Simulation summary

DFT-r2SCAN gives a zinc substitutional on gallium (Zn$_\text{Ga}$) (site 1 of 3) in Ba$_{2}$Pd$_{3}$Ga$_{4}$Sn (C222, no. 21) (1 out of 12) (remark: doubtful: a reported test of magnetic order or of stability may not show what is said of it) a density of states within about 0.4 eV of the Fermi level of 0.484 states/eV per atom. DFT-r2SCAN predicts that HfCo$_{6}$Ga$_{5}$ (Cmmm, no. 65) has a volume of 12.3 Å³ per atom. DFT-PBEsol predicts that the (010) surface of Cd$_{5}$SeTe$_{4}$ (Imm2, no. 44) (film thickness 11.3 Å) has a calculated smallest direct gap of 1.161 eV. Experiment gives bulk Cd5SeTe4 (alloy, F-43m) a band gap of 1.43 eV (photoluminescence). DFT (LDA) gives a gallium substitutional on magnesium (Ga$_\text{Mg}$) (next to 3 S and 1 Te) in MgZn$_{3}$S$_{2}$Te$_{2}$ (P3m1, no. 156) (1 out of 6) a calculated gap between filled and empty levels of 0.000 eV. MACE-MPA-0+D3(BJ) (machine-learned potential) gives a scandium substitutional on zirconium (Sc$_\text{Zr}$) (next to 6 S) in Hf$_{3}$Zr$_{2}$S$_{6}$Se$_{4}$ (P3m1, no. 156) (1 out of 6) a substitution energy of 0.22 eV. TPSS gives Li$_{5}$CuO$_{4}$ (C2/m, no. 12) (remark: doubtful: it includes the strain energy of another functional's geometry) an energy of formation of -1.60 eV per atom. DFT-HSE06 predicts that a neutral phosphorus monovacancy (V$_\text{P}$) (site 1 of 6) in In$_{6}$AlP$_{6}$Sb (R3m, no. 160) (42-atom simulation cell) has a calculated gap between filled and empty levels of 0.000 eV. vdW-DF-C09 gives Rh$_{2}$CuSi (P4/mmm, no. 123) a density of states within about 0.4 eV of the Fermi level of 0.476 states/eV per atom. MACE-MPA-0 (machine-learned potential) predicts that the (110) surface of FePt$_{4}$Pd (P4/mmm, no. 123) (film thickness 3.9 Å) has a surface energy of 1.94 J/m². DFT-r2SCAN gives a vanadium substitutional on indium in hexagonal yttrium indium oxide (P6$_{3}$cm, no. 185) (1 out of 6) (remark: doubtful) a calculated widest gap near the Fermi level of 2.378 eV. As measured, undoped YInO3 (P63cm) has a band gap of 3.8 eV (powder, diffuse reflectance edge). DFT (LDA) gives the (010) surface of Sc6GeSe2S3 (C2/m) (11.2 Å film) (remark: doubtful: it includes the strain energy of another functional's geometry) a surface energy of 1.15 J/m². MACE-MPA-0 (machine-learned potential) predicts that MgZr4N5 (I4/m) has a volume of 11.9 Å³ per atom.